DFT results

| Compound | Symmetry | Case | Theory | Result | experiment |
|---|---|---|---|---|---|
| fergusonite LuNbO4 | C2/c | Er substituting for Lu, 1 in 4 | GGA-PBEsol | unit-cell edge length a 6.953 Å; b-axis lattice constant 10.79 Å; c-axis length 5.030 Å; doped-site bond distance d_avg, averaged over the 8 nearest neighbours 2.324 Å; change in average atomic volume 0.476 % | - |
| stannite-type Cu₂ZnGeTe₄ | - | - | r2SCAN meta-GGA | unit-cell edge length a 6.026 Å; c-axis length 11.98 Å | a = 5.977, c = 11.883 Å (stannite, 300 K) |
| TiAl3-type Pd₃In | - | platinum atom occupying a palladium lattice site (site 1 of 2), 1 out of 24 | r2SCAN meta-GGA | unit-cell edge length a 4.118 Å; c-axis length 7.548 Å; doped-site bond distance d_avg, averaged over the 12 nearest neighbours 2.831 Å; change in average atomic volume 0.092 % | - |
| As2 Ba1 In2 | P2/m | - | r2SCAN meta-GGA | unit-cell edge length a 10.36 Å; b-axis lattice constant 4.337 Å; c-axis length 13.45 Å; lattice angle β of the conventional cell 95.84 degrees | a = 10.275, b = 4.301, c = 13.332 Å (monoclinic EuGa2P2 type, single crystal, 200 K, single-crystal X-ray diffraction, on the paper's own axes) |
| zirconium diselenide | R-3m | - | HSE06+D3 | unit-cell edge length a 3.776 Å; c-axis length 19.46 Å; D_calc 5.166 g cm⁻³; average nearest-neighbor distance 2.683 Å; mean spacing of neighbouring layers 6.486 Å | ZrSe2 (P-3m1): density 5.47 g/cm³ |
| Ba2 Se4 Si1 | P2₁/m | rubidium atom occupying a barium lattice site (11-fold site), x_Rb = 25% | r2SCAN meta-GGA | unit-cell edge length a 7.127 Å; b-axis lattice constant 6.645 Å; c-axis length 9.535 Å; doped-site bond distance d_avg, averaged over the 11 nearest neighbours 3.571 Å; change in average atomic volume -1.117 % | - |
| Au6 Ba1 Si8 | R-3 | - | r2SCAN meta-GGA | unit-cell edge length a 9.019 Å; c-axis length 12.26 Å | - |
| MgTi3C | Pm-3m | Pb substituting for Mg, 1 in 7 | r2SCAN meta-GGA | unit-cell edge length a 4.246 Å; doped-site bond distance d_avg, averaged over the 12 nearest neighbours 3.022 Å; change in average atomic volume -0.048 % | - |
| Al1 As3 Ga3 P1 | Pmm2 | - | r2SCAN meta-GGA | unit-cell edge length a 3.971 Å; b-axis lattice constant 3.972 Å; c-axis length 11.23 Å; D_calc 4.612 g cm⁻³; average nearest-neighbor distance 2.424 Å; average nearest-neighbor distance around Ga (CN = 4) 2.437 Å | - |
| Ba5 S1 Se4 | Immm | chlorine atom occupying a selenium lattice site (site 2 of 2), 1 out of 20 | r2SCAN meta-GGA | unit-cell edge length a 4.658 Å; b-axis lattice constant 6.594 Å; c-axis length 23.31 Å; doped-site bond distance d_avg, averaged over the 6 nearest neighbours 3.389 Å; change in average atomic volume -0.528 % | - |
| Cr3Al | Pm-3n | In substituting for Al, 25% In | r2SCAN meta-GGA | unit-cell edge length a 4.615 Å; doped-site bond distance d_avg, averaged over the 12 nearest neighbours 2.646 Å; change in average atomic volume 3.495 % | - |
| Ag7 Au3 | C2/m | - | GGA-PBEsol | unit-cell edge length a 14.62 Å; b-axis lattice constant 4.044 Å; c-axis length 5.779 Å; D_calc 13.36 g cm⁻³; average nearest-neighbor distance 2.861 Å; lattice angle β of the conventional cell 101.7 degrees | - |
| Ga2 Mg6 Pt1 | P-62m | copper atom occupying a platinum lattice site, x_Cu = 16.7% | r2SCAN meta-GGA | unit-cell edge length a 7.752 Å; c-axis length 3.295 Å; doped-site bond distance d_avg, averaged over the 9 nearest neighbours 2.764 Å; change in average atomic volume -0.637 % | - |
| germanium monosulfide | - | 2D sheet | r2SCAN meta-GGA | unit-cell edge length a 3.457 Å; distance between the outermost atomic planes 1.339 Å | - |
| ScAsO3 | R3m | - | r2SCAN meta-GGA | unit-cell edge length a 5.760 Å; c-axis length 7.631 Å | - |
| Mn2 Ti1 V6 | C2/m | - | r2SCAN meta-GGA | unit-cell edge length a 9.481 Å; b-axis lattice constant 2.915 Å; c-axis length 8.948 Å; D_calc 6.658 g cm⁻³; average nearest-neighbor distance 2.477 Å; lattice angle β of the conventional cell 110.8 degrees | - |
| O1 Sb2 Sr2 Zn2 | P6₃/mmc | boron atom occupying a zinc lattice site, 1 out of 12 | r2SCAN meta-GGA | unit-cell edge length a 4.456 Å; c-axis length 19.57 Å; mean separation between the doped site and its nearest neighbour (NN) 1.335 Å; change in average atomic volume -0.574 % | - |
| BaMg2Sb2 | C2/c | - | r2SCAN meta-GGA | unit-cell edge length a 11.62 Å; b-axis lattice constant 8.647 Å; c-axis length 8.178 Å | - |
| Ba1 Bi2 Pd1 Rh1 | P-1 | - | r2SCAN meta-GGA | unit-cell edge length a 4.912 Å; b-axis lattice constant 4.949 Å; c-axis length 10.59 Å | - |
| Hf1 S3 Se3 Sn2 | R3 | - | HSE06+D3 | unit-cell edge length a 6.459 Å; c-axis length 18.83 Å; D_calc 5.484 g cm⁻³; average nearest-neighbor distance 2.576 Å; mean spacing of neighbouring layers 6.277 Å | - |
| Mo3Te4 | R-3 | S substituting for Te (3-fold site), 1 in 16 | r2SCAN meta-GGA | unit-cell edge length a 10.31 Å; c-axis length 12.00 Å; doped-site bond distance d_avg, averaged over the 3 nearest neighbours 2.409 Å; change in average atomic volume -0.757 % | - |
| Co1 Ni4 Pt2 | - | (100) slab, with a thickness of about 8 Å, orientation given in the ordered crystal's own axes | GGA-PBEsol | unit-cell edge length a 2.614 Å; b-axis lattice constant 7.574 Å; average nearest-neighbor distance 2.466 Å; distance between the outermost atomic planes 7.644 Å | - |
| GaAl2As3 | P3m1 | - | r2SCAN meta-GGA | unit-cell edge length a 4.014 Å; c-axis length 9.819 Å | - |
| S7 Ta1 Te1 W3 | P3m1 | - | r2SCAN+D3(BJ) | unit-cell edge length a 3.247 Å; c-axis length 25.14 Å | - |